Computed values

Within LDA, cubic zinc selenide (-3% [001] uniaxial strain) (remark: doubtful) is found to have a mean high-frequency relative permittivity of 7.490 and a direction-averaged n(0) of 2.737. Experiment gives unstrained ZnSe (F-43m) an electronic permittivity of 5.9 and a refractive index of 2.41 (infrared).
NaRhS2 (P-3m1) was studied in GGA-PBEsol (remark: doubtful), where its mean high-frequency relative permittivity equals 11.50, its average κ_L at 300 K equals 13.00 W m-1 K-1, its lattice thermal conductivity perpendicular to the c axis at 300 K equals 17.95 W m-1 K-1, its κ_L along the c axis at 300 K equals 3.110 W m-1 K-1, its isotropic average of the lattice thermal conductivity tensor at 300 K in the absence of isotopic disorder equals 13.05 W m-1 K-1 and its direction-averaged n(0) equals 3.391.